Calculated properties

Task: estimate the HSE result for Sr₂Ca₃Zn₂ (C2/m, no. 12).
Answer: density of states within about 0.2 eV of the Fermi energy 0.865 states/eV per atom

Q: What does r2SCAN+SOC give for the (110) surface of Y2RhPd (Fm-3m) (4.8 Å film) (remark: doubtful)?
A: The density of states within about 0.2 eV of the Fermi energy is 0.516 states/eV per atom.

Q: What does TASK give for HfAgGe₂(100) surface (P4/nmm, no. 129) (d_slab = 9.6 Å)?
A: The density of states within about 0.2 eV of the Fermi energy is 0.500 states/eV per atom.

Q: What does r2SCAN+SOC give for Mg₂La₃Pt₂AuIn(010) surface (Amm2, no. 38) (d_slab = 6.6 Å)?
A: The density of states within about 0.2 eV of the Fermi energy is 0.755 states/eV per atom.

Measurements on DyRh2Si2 (I4/mmm) find an ordered moment of 9.9 μB (for Dy, neutron powder diffraction).
Q: What does PBEsol+U+SOC give for DyRh2Si2 (I4/mmm)?
A: The density of states within about 0.2 eV of the Fermi energy is 0.434 states/eV per atom, the largest on-site spin moment is 4.907 μB and the largest orbital moment magnitude on any atom is 2.296 μB.

Q: What does SG4 give for YCoGe₂ (Cmcm, no. 63)?
A: The density of states within about 0.2 eV of the Fermi energy is 0.495 states/eV per atom.

Q: What does r²SCAN give for Ti₂Nb₂In (C2/m, no. 12)?
A: The density of states within about 0.2 eV of the Fermi energy is 1.055 states/eV per atom.

Task: estimate the HSE result for a (0001) film of Al (about 14 Å thick, with Ti for the outermost Al).
Answer: density of states within about 0.2 eV of the Fermi energy 0.616 states/eV per atom, spin polarization near the Fermi level 3.08 % and largest on-site spin moment 1.224 μB

Q: What does r2SCAN+rVV10 give for NiTi (P2₁/m, no. 11)?
A: The density of states within about 0.2 eV of the Fermi energy is 0.521 states/eV per atom and the mean magnitude of the group velocity on the Fermi surface is 2.642 10⁵ m/s.

Q: What does WC give for a (100) film of Zr4N5 (about 11 Å thick, with C for the outermost N)?
A: The density of states within about 0.2 eV of the Fermi energy is 0.147 states/eV per atom.

Q: What does r²SCAN give for the (110) surface of Ti5Mo3 (P4/mmm) (4.5 Å film)?
A: The density of states within about 0.2 eV of the Fermi energy is 1.063 states/eV per atom.

Task: estimate the AM05 result for RhCo₂(100) surface (P4/nmm, no. 129) (d_slab = 3.9 Å).
Answer: density of states within about 0.2 eV of the Fermi energy 1.623 states/eV per atom, spin polarization near the Fermi level -37.32 % and largest on-site spin moment 1.923 μB